When Co1 Pt1 Si1 (No. 216) is calculated with MACE-MPA-0 (machine-learned potential), the cell volume per atom is 13.9 Å³/atom.
When SrPbSn2O6 (I-42m) (-1.5% uniaxial strain along [110]) is calculated with DFT-PBE, the harmonic mean of the directional hole effective masses is 1.369 m_0, the E_strain is 1.961 meV/atom and the σ (uniaxial, tension positive) is -2.912 GPa.
We ran DFT-PBE on Al1 Ga1 In1 P3 (No. 44) (-1.5% (001) biaxial strain) and found that its distance from Al to its farthest first-shell neighbor is 2.389 Å and its perpendicular strain ε⊥ along the (001) normal is 1.425 %.
When B2 TiAu (Pm-3m) is calculated with TPSS, the DOS near EF (about ±0.2 eV) is 1.028 states/eV per atom, the ⟨vF⟩ is 2.952 10⁵ m/s, the spin polarization near the Fermi level is 16.95 % and the maximum local spin moment is 0.760 Bohr magnetons. In the lab, TiAu (Pmma) shows an ordered moment of 0.15 μB (for Ti, at 2 K, by neutron diffraction, on a polycrystal).
When MoWTe4 (C2/m) (+3.6% uniaxial strain along [010], other dimensions held) is calculated with DFT (LDA) (remark: doubtful), the effective mass of electrons is 0.61 m_0.
When Sr2HfTiO6 (I4/m) is calculated with DFT-PBEsol, the lowest zone-center optical phonon frequency (negative if imaginary) is -28.45 cm^-1.
When a sheet of VZrS2Se2 is calculated with PW91, the net magnetic moment μ is 0.18 Bohr magnetons per atom.
When S4 Se1 Zn5 (No. 160) (uniaxially strained by +1% along [1-100]) is calculated with PET-OMat-S (machine-learned potential), the E_strain is 0.588 meV/atom and the σ (uniaxial, tension positive) is 0.892 GPa.
We ran MACE-MPA-0 (machine-learned potential) on Ru2 Ta1 Ti1 (No. 123) and found that its K0 is 225 GPa.
We ran PET-OMat-S (machine-learned potential) on Co7 Ge6 Zr4 (No. 229) (under biaxial strain of +1.6% in the (001) plane, other dimensions fixed) and found that its E_strain is 8.551 meV/atom and its half-trace of the in-plane stress tensor (compression negative) is 5.713 GPa.
When As1 Ga2 In2 Sb3 (No. 160) is calculated with MACE-MPA-0+D3(BJ) (machine-learned potential), the cell volume per atom is 30.2 Å³/atom.
We ran PBE+D3(BJ) on Ge1 Se6 Sn2 (No. 162) (3 GPa) and found that its cell volume per atom is 22.7 Å³/atom.
We ran DFT (LDA) on zinc-blende CdTe (F-43m) (at 4 GPa) and found that its effective mass of electrons is 0.07 m_0. In the lab, CdTe (F-43m) at ambient pressure shows an electron mass of 0.1 m_e (298 K).
We ran DFT-PBE on Cd3 Se1 Te2 (No. 156) (+1% strain along the [1-100] axis, no transverse cell relaxation) and found that its E_strain is 0.410 meV/atom and its σ (uniaxial, tension positive) is 0.584 GPa.
We ran AM05 on N6 Nb1 Ta4 V1 (No. 174) (5 GPa) and found that its DOS near EF (about ±0.4 eV) is 0.198 states/eV per atom.
We ran DFT-r2SCAN on Mn1 O5 P1 Sb1 (No. 12) and found that its maximum local spin moment is 4.610 Bohr magnetons.
We ran DFT-PBE on Li1 O2 Sb1 (No. 51) and found that its cell volume per atom is 14.2 Å³/atom.
When Nb1 Si4 V1 Zr2 (No. 47) is calculated with DFT-PBEsol, the DOS near EF (about ±0.2 eV) is 0.543 states/eV per atom.
When Al1 C3 Hf2 W2 (No. 164) (+3% (0001) biaxial strain) is calculated with DFT-r2SCAN, the lattice constant a is 3.298 Å, the length of lattice vector c is 23.35 Å, the crystal density is 11.90 g/cm^3, the mean nearest-neighbor separation is 2.300 Å, the shortest bond length from C to its first coordination sphere is 2.128 Å and the distance from C to its farthest first-shell neighbor is 2.373 Å.
We ran optB88-vdW on Nb1 Si2 Zr1 (No. 71) (remark: doubtful: it includes the strain energy of another functional's geometry) and found that its formation energy from the elements is -0.37 eV atom⁻¹.
We ran DFT-PBE on C1 N1 Ru1 V1 (No. 156) and found that its DOS near EF (about ±0.2 eV) is 0.519 states/eV per atom.
When C3 Hf2 Ti1 (No. 164) is calculated with PET-MAD-S 1.6 (machine-learned potential), the lowest zone-center optical phonon frequency (negative if imaginary) is 107.6 cm^-1.
We ran PBE+D3(BJ) on BiVSe4 (P3m1) and found that its lattice constant a is 3.683 Å, its length of lattice vector c is 11.88 Å, its crystal density is 6.848 g/cm^3 and its mean nearest-neighbor separation is 2.695 Å.
When Suzuki phase Li6MgF8 (+1% (110) biaxial strain) is calculated with DFT-PBEsol, the cell volume per atom is 9.2 Å³/atom.
When CaOsO2Se (P4/mmm) is calculated with DFT-PBE, the formation energy from the elements is -1.11 eV atom⁻¹.
When C15 HfZn2 (Fd-3m) is calculated with DFT-r2SCAN, the formation energy from the elements is -0.25 eV atom⁻¹.
We ran SevenNet-0 (machine-learned potential) on CuCo2Pd (P4mm) and found that its K0 is 147 GPa.
When PtPdSi (Pm) is calculated with DFT-PBEsol, the formation energy from the elements is -0.72 eV atom⁻¹.
When rocksalt hafnium nitride is calculated with DFT-PBEsol (remark: without LO-TO splitting), the highest-frequency Γ mode without LO–TO splitting is 509 cm^-1.
When WZ indium arsenide (-1% (0001) biaxial strain) is calculated with DFT-PBEsol, the E_strain is 2.086 meV/atom and the half-trace of the in-plane stress tensor (compression negative) is -1.205 GPa.
When WC-type molybdenum phosphide (-2% (10-10) biaxial strain) is calculated with SevenNet-l3i5 (machine-learned potential), the cell volume per atom is 14.4 Å³/atom. Measurements on unstrained MoP (P-6m2) find a volume of 14.35 Å³/atom (diffraction).
When Hf1 N5 Nb1 Ti3 (No. 160) (under biaxial strain of +1% in the (0001) plane, other dimensions fixed) is calculated with SevenNet-0 (machine-learned potential), the E_strain is 3.609 meV/atom and the half-trace of the in-plane stress tensor (compression negative) is 5.572 GPa.